DFT results

formula & symmetry & system & theory & remark & result & measured \\
\hline
CaAg5 & F-43m & neutral Ca vacancy, 24-atom cell & HSE & doubtful & mean density of states in a window of roughly ±0.4 eV centred on E$_{F}$ 0.233 states/eV per atom & - \\
Co$_{2}$PdTi$_{2}$ & #127 & (100) facet, 13.5 Å thick film & PET-OMat-S (machine-learned potential) & - & E$_{surf}$ 2.0 J/m2 & - \\
Sr2SnO2S2 & C2/m & (010) surface, 3.8 Å film & GGA-PBEsol & - & electron affinity 3.4 eV & - \\
PbO2 & Pnnm & (001) surface, 8.5 Å film & GGA-PBEsol & - & mean nearest-neighbor separation 2.107 Å; film thickness measured between the outermost atomic centers 7.085 Å; minimum nearest-neighbour distance 2.047 Å & - \\
Ca$_{2}$ClN & #194 & neutral N monovacancy, 32-atom supercell, referenced to the pure elements & MACE-MPA-0 (machine-learned potential) & - & defect formation enthalpy ΔH$_{f}$ 3.9 eV & - \\
CeKS$_{4}$Si & #4 & - & HSE & doubtful & theoretical widest gap in the density of states around E$_{F}$ 3.186 eV & band gap 2.68 eV (powder, diffuse reflectance) \\
AsCs$_{2}$Na & #194 & - & MACE-MPA-0 (machine-learned potential) & doubtful: it relaxed to a cell whose proportions differ from the given one's by over 8% & mean atomic volume 44 Å^3/atom & - \\
Al$_{3}$Cu$_{3}$Ni & #160 & (11-20) facet, 6.7 Å thick film & HSE & doubtful: it includes the strain energy of another functional's geometry & E$_{surf}$ 1.4 J/m2 & - \\
Hf$_{5}$O$_{2}$Zr & #5 & - & r²SCAN & - & Zr–neighbour distance averaged over the 2 closest atoms 2.276 Å; Hf–neighbour distance averaged over the 2 closest atoms 2.234 Å & - \\
AgAs$_{2}$ & #14 & (001) facet, 11.6 Å thick film & r²SCAN+D3(BJ) & - & E$_{surf}$ 1.0 J/m2 & - \\
La2MoO6 & P21/c & neutral La interstitial, 36-atom cell & r²SCAN & - & theoretical widest gap in the density of states around E$_{F}$ 2.056 eV & undoped La2MoO6 (I-42m): band gap 3.65 eV (powder, absorption edge from reflection spectrum) \\
Mg$_{4}$Pd$_{7}$PtZr$_{4}$ & #8 & - & r²SCAN & - & mean atomic volume 18 Å^3/atom & - \\
RbLiTe & P4/nmm & Ba substituting for Rb, 1 in 16 & HSE & - & substitutional energy 0.5 eV & - \\
Al$_{2}$Pd$_{5}$ & #2 & neutral Pd monovacancy (13-fold site), calculated in a cell of 28 atoms & GGA-PBEsol & - & mean density of states in a window of roughly ±0.4 eV centred on E$_{F}$ 0.412 states/eV per atom & - \\
Co$_{4}$Ge$_{4}$ScSn$_{2}$ & #121 & - & PET-OMat-S (machine-learned potential) & - & mean atomic volume 16 Å^3/atom & - \\
Mg$_{2}$NiY & #63 & - & GGA-PBEsol & - & mean atomic volume 20 Å^3/atom & - \\
epsilon-Al$_{8}$Fe$_{5}$ & - & Al-site Tl (12-fold site), substituted fraction x = 1/16 & PBEsol+DMFT & - & largest long-lived d-shell local moment in the paramagnetic state 1.412 μ_B; largest unscreened (instantaneous) d-shell local moment 2.106 μ_B & - \\
K2NiF4-type Ca$_{2}$O$_{4}$Si & #139 & O-site Se (next to 2 Si), substituted fraction x = 1/20 & HSE & - & cell parameter a 3.743 Å; c-axis lattice parameter 11.47 Å; ⟨d$_{NN}$⟩ (dopant site, 2-fold coordination) 2.319 Å; per-atom volume change ΔV/V$_{0}$ 8.677 % & - \\
HfN$_{6}$Nb$_{2}$V$_{3}$ & #156 & Nb-site Mo (site 2 of 2), substituted fraction x = 1/8 & GGA-PBEsol & - & mean density of states in a window of roughly ±0.4 eV centred on E$_{F}$ 0.377 states/eV per atom & - \\
PtTi$_{5}$Zn$_{2}$ & #139 & (100) facet, 7.6 Å thick film & GGA-PBEsol & - & mean nearest-neighbor separation 2.637 Å; film thickness measured between the outermost atomic centers 5.881 Å; minimum nearest-neighbour distance 2.505 Å & - \\
Ge$_{2}$Pd$_{7}$Sc & #139 & (100) facet, 4.0 Å thick film & HSE & - & vacuum work function 4.4 eV & - \\
Ge$_{2}$LaNiZn & #119 & - & GGA-PBEsol & - & mean density of states in a window of roughly ±0.4 eV centred on E$_{F}$ 0.321 states/eV per atom & - \\
CaRh2GeP & I4mm & - & r²SCAN & - & mean density of states in a window of roughly ±0.4 eV centred on E$_{F}$ 0.467 states/eV per atom & - \\
HfK$_{2}$O$_{6}$Ta & #225 & K-site Y, substituted fraction x = 1/8 & r²SCAN & - & substitutional energy -7.8 eV & - \\
Y3PdCu2 & P4/mmm & (110) surface, 9.7 Å film & HISS & - & mean density of states in a window of roughly ±0.2 eV centred on E$_{F}$ 0.656 states/eV per atom & - \\
As$_{4}$Cd$_{2}$GeSn & #121 & (100) facet, 8.8 Å thick film & HSE & - & theoretical energy band gap 0.3 eV & - \\
CoIr$_{2}$Pt & #160 & - & GGA-PBEsol & without LO-TO splitting & highest Γ-point phonon frequency 265 1/cm & - \\
Cl$_{6}$Li$_{2}$RbY & #148 & (11-20) facet, 13.0 Å thick film & HISS & - & ionization energy 8.8 eV & - \\
AlCuIrMg & #216 & neutral Ir-on-Cu antisite, calculated in a cell of 32 atoms & r²SCAN & - & mean density of states in a window of roughly ±0.4 eV centred on E$_{F}$ 0.362 states/eV per atom & - \\
Ir$_{2}$NbW & #47 & neutral Nb monovacancy, 32-atom supercell, referenced to the pure elements & HSE & doubtful: it includes the strain energy of another functional's geometry & defect formation enthalpy ΔH$_{f}$ 4.3 eV & - \\
cubic ZnNi4U & F-43m & cobalt substitutional on nickel, 1-in-16 replacement & r²SCAN & - & substitutional energy 0.4 eV & - \\
Al$_{4}$As$_{2}$GaN$_{3}$ & #1 & - & PET-OMat-S+D3(BJ) (machine-learned potential) & - & isotropic shear modulus μ (Hill approximation) 72.48 GPa; Hill Young's modulus E$_{H}$ 181.7 GPa; maximum zone-centre vibrational frequency of the computational cell 633.5 1/cm; mixing energy relative to Al$_{5}$N$_{3}$As$_{2}$ and Ga$_{5}$N$_{3}$As$_{2}$ in the C2 structure 17.48 meV per atom; polycrystalline Poisson's ratio ν (Hill average) 0.254; calculated Vickers hardness (empirical relation) 10.94 GPa & - \\